GGA-PBEsol gives tetragonal Cs₂NiBrCl₅ in I4mm, No. 107 a calculated minimum vertical band gap of 0.537 eV.
HSE gives Ba2PbZr3O9 in C2 a calculated minimum vertical band gap of 5.154 eV.
LDA gives tetragonal MgLi₂SiS₄ in I-42m, No. 121 (using the MgLi₂SiSe₄ cell parameters) a calculated minimum vertical band gap of 2.674 eV.
PBEsol0 gives trigonal Zr₂HfS₂Se₄ in P3m1, No. 156 ((0001)-plane biaxial strain: +1.5%, cell clamped out of plane) a calculated minimum vertical band gap of 2.435 eV and a median energy of optical transitions of 5.601 eV.
HSE06+D3(BJ) gives Ga4TeSe3 in Cm (+2.4% uniaxial strain along [010], other dimensions held) a calculated minimum vertical band gap of 1.348 eV.
HSE06+D3 predicts that triclinic C₂₄H₁₈N₆ in P-1, No. 2 (at p = 1 GPa) has a calculated minimum vertical band gap of 0.613 eV.
MS2 gives rhombohedral Sc₂YAlO₆ in R-3, No. 148 a calculated minimum vertical band gap of 4.857 eV.
LDA predicts that orthorhombic Mg₄SSe₂Te in C222, No. 21 (under uniaxial strain of +1.6% in the [001] direction) has a calculated minimum vertical band gap of 2.296 eV.
DD-r2SCANH predicts that orthorhombic C₂H₃P in Cmc2₁, No. 36 (at p = 3 GPa) has a calculated minimum vertical band gap of 4.923 eV.
GGA-PBEsol gives cubic ScGa₃N₄ in P-43m, No. 215 (using the ScAl₃N₄ cell parameters) a calculated minimum vertical band gap of 2.879 eV.
HSEsol gives triclinic Pb₄H₆Cl₁₀Si₄ in P-1, No. 2 (at p = 1.5 GPa) a calculated minimum vertical band gap of 2.936 eV.
r2SCAN+SOC gives trigonal LiAcFeH₆ in P3m1, No. 156 (under uniaxial strain of -1% in the [0001] direction) a calculated minimum vertical band gap of 1.077 eV.
PBE0 gives cubic As₄GeS₈ in F-43m, No. 216 (at p = 1.5 GPa) a calculated minimum vertical band gap of 2.838 eV and a median energy of optical transitions of 5.152 eV.
HSE gives tetragonal Rb₂TeO₂F₄ in I4/m, No. 87 (under uniaxial strain of -2.25% in the [100] direction) a calculated minimum vertical band gap of 5.385 eV, a median energy of optical transitions of 14.97 eV, an E(ε) − E(0) of 0.642 meV per atom and a uniaxial stress (+ tensile, − compressive) of -0.323 GPa.
evGW0@r2SCAN gives monoclinic SrTi₃O₇ in P2₁/m, No. 11 (+2% [100] uniaxial strain, lateral dimensions fixed) a calculated minimum vertical band gap of 5.213 eV.
B3LYP predicts that C6H4BrNO in P21 (at 8 GPa) has a calculated minimum vertical band gap of 2.635 eV.
HSE gives orthorhombic Al₂SnS₄ in Cmcm, No. 63 a calculated minimum vertical band gap of 1.443 eV.
HSE gives monoclinic Ba₂AlGeP in P2₁/m, No. 11 (using the Ba₂AlSnP cell parameters) a calculated minimum vertical band gap of 0.851 eV.
r2SCANh predicts that trigonal Ga₃AlTeSe₃ in P3m1, No. 156 ((0001)-plane biaxial strain: +0.5%) has a calculated minimum vertical band gap of 1.405 eV.
HSE06+D3 gives monoclinic C₃₄H₁₆ in P2₁/c, No. 14 ((001)-plane biaxial strain: -2.25%, cell clamped out of plane) a calculated minimum vertical band gap of 2.034 eV and a directionally averaged hole effective mass (harmonic mean) of 2.570 m₀.
HSE predicts that orthorhombic YTaN₂O in Pmc2₁, No. 26 (at p = 5 GPa) has a calculated minimum vertical band gap of 3.789 eV and a directionally averaged hole effective mass (harmonic mean) of 1.091 m₀. Experimentally, YTaN2O (alloy, Pnma) at ambient pressure has a band gap of 2.1 eV (diffuse reflectance).
optB88-vdW predicts that rhombohedral In₂Ga₃Al₂P₇ in R3m, No. 160 has a calculated minimum vertical band gap of 1.127 eV.
HISS+SOC gives tetradymite-type Sb₂SeTe₂ (remark: doubtful: the gap is so narrow that the bands may be crossed or inverted) a calculated minimum vertical band gap of 0.028 eV. In the lab, it shows a band gap of 0.34 eV (296 K, optical transmission).
GW (G0W0 from PBEsol) predicts that triclinic Ta₃NbO₁₀ in P1, No. 1 (+3% [100] uniaxial strain, lateral dimensions fixed) has a calculated minimum vertical band gap of 4.462 eV.
HSE06+D3(BJ) gives orthorhombic CH₃SiNO in Pnma, No. 62 a calculated minimum vertical band gap of 7.178 eV and a directionally averaged hole effective mass (harmonic mean) of 2.480 m₀.
HSE gives monoclinic In₂AlGa₂P₄As in Cm, No. 8 a calculated minimum vertical band gap of 1.925 eV.
DD-RSH-CAM predicts that C8H8N4O2 in P21/c (at 0.5 GPa) has a calculated minimum vertical band gap of 7.485 eV.
HSE gives monoclinic copper aluminium diselenide (CuAlSe₂) in Cm, No. 8 (using the CuAlS₂ cell parameters) a calculated minimum vertical band gap of 0.837 eV. Experiment gives unstrained CuAlSe2 (chalcopyrite, I-42d) a band gap of 2.7 eV (298 K).
PBEsol+D3(BJ) gives triclinic C₃₄H₂₀F₄O₂ in P-1, No. 2 (at p = 1.5 GPa) a calculated minimum vertical band gap of 0.976 eV.
revTPSS predicts that La2Sn2O7 in Fd-3m (-3% uniaxial strain along [001], other dimensions held) has a calculated minimum vertical band gap of 2.981 eV. As measured, unstrained La2Sn2O7 (pyrochlore, Fd-3m) has a band gap of 4.5 eV.
r2SCAN+rVV10 gives trigonal W₃S₂Se₄ in P3m1, No. 156 (+1.5% [11-20] uniaxial strain, lateral dimensions fixed) a calculated minimum vertical band gap of 0.765 eV.
r²SCAN gives rhombohedral RbCuF₆ in R-3, No. 148 (using the RbAuF₆ cell parameters) a calculated minimum vertical band gap of 1.120 eV.